LaYO3 (P3m1), -1.2% uniaxial strain along [1-100]
functional: DFT-PBE
volume: 15.2 Å³/atom

ordered Hf0.75Zr0.25Se2 (P-4m2)
functional: SevenNet-0 (machine-learned potential)
volume: 23.6 Å³/atom

ordered ZnGa0.5Al1.5O4 (Cm), under uniaxial strain of +3% in the [010] direction, other dimensions fixed
functional: DFT (LDA)
remark: doubtful
hole mass (harmonic mean over directions): 1.442 m_e

niobium phosphide (I41md), under uniaxial strain of -3% in the [110] direction
functional: DFT (LDA)
energy relative to the unstrained cell: 18.32 meV/atom
uniaxial stress, positive in tension: -12.69 GPa

Ga2YBN4 (P3m1)
functional: rev-vdW-DF2
hole mass (harmonic mean over directions): 1.568 m_e

CuFeI4 (Cm), -1.5% biaxial strain in the (001) plane
functional: rev-vdW-DF2
computed band gap: 0.00 eV

ordered KTa0.5Nb0.5O3 (P4/mmm), under uniaxial strain of +2.4% in the [001] direction, other dimensions fixed
functional: DFT-HSE06
computed band gap: 2.70 eV
observed: unstrained KTa0.5Nb0.5O3 (alloy): band gap = 3.6 eV

LiCoTaO4 (P4322)
functional: DFT-r2SCAN
magnetic moment: 0.00 μB/atom

ordered Ge0.5Si0.5O2 (Cmmm), +3% (001) biaxial strain
functional: DFT-PBEsol
remark: doubtful
energy relative to the unstrained cell: 18.33 meV/atom

NiPt (R-3m), +1% (0001) biaxial strain
functional: MEAM (force field)
volume: 13.3 Å³/atom

indium monotelluride (R3m)
functional: PET-OMAD-S+D3(BJ) (machine-learned potential)
volume: 32.7 Å³/atom
observed: InTe (Fm-3m): volume = 29.22 Å³/atom (diffraction)

orthorhombic nickel monosilicide (Pnma), -1% (001) biaxial strain
functional: GFN1-xTB (tight binding)
remark: doubtful: it relaxed to a cell whose proportions differ from the given one's by over 8%
volume: 13.8 Å³/atom
observed: unstrained NiSi (Pnma): volume = 12.10 Å³/atom (diffraction)

AuCuSn2 (Imm2)
functional: PET-OMat-S (machine-learned potential)
formation energy: -0.12 eV/atom

fcc platinum
functional: EAM (force field)
shear modulus (Hill average): 62.09 GPa
Young's modulus (Hill average): 173.5 GPa
elastic constant C11: 341.7 GPa
elastic constant C12: 249.9 GPa
elastic constant C44: 76.03 GPa
observed: shear modulus = 63 GPa, Young's modulus = 170 GPa (fcc, 293 K), C11 = 346.7 GPa (fcc, 298 K), C12 = 250.7 GPa (single crystal, 300 K), C44 = 76.5 GPa (fcc)

ordered Hf0.25Zr0.5Ti0.25O2 (I-42m)
functional: DFT-PBE
hole mass (harmonic mean over directions): 1.647 m_e

InGe (P63/mmc)
functional: revPBE
density of states within about 0.2 eV of the Fermi level: 0.472 states/eV per atom

delta-tungsten mononitride
functional: DFT-PBE
lowest optical phonon at the zone centre (negative if imaginary): 450.2 cm⁻¹

ordered ZnS0.75Se0.25 (P3m1)
functional: DFT-PBEsol
lattice constant a: 3.835 Å
lattice constant c: 12.57 Å
density: 4.529 g/cm³
mean distance to the nearest neighbour: 2.334 Å
shortest distance from S to its first shell of neighbours: 2.317 Å
longest distance from S to its first shell of neighbours: 2.338 Å

L12 Ni3Fe (Pm-3m), on the lattice of Ni3Al
functional: MACE-MPA-0 (machine-learned potential)
bulk modulus: 199 GPa

ordered Sc0.75Al0.25N (Cmmm)
functional: DFT (LDA)
computed smallest direct gap: 0.157 eV

NbW2MoTe8 (P-6m2)
functional: rVV10
density of states within about 0.4 eV of the Fermi level: 0.288 states/eV per atom

VFeC (P3m1), under uniaxial strain of +0.8% in the [0001] direction
functional: revPBE
volume: 10.4 Å³/atom

ordered Cd0.5Mg0.5S0.5Se0.5 (Cm)
functional: PET-OMat-S (machine-learned potential)
bulk modulus: 49 GPa

stannite-type Cu2FeGeS4
functional: PET-OMat-S (machine-learned potential)
volume: 18.7 Å³/atom
observed: volume = 18.63 Å³/atom (diffraction)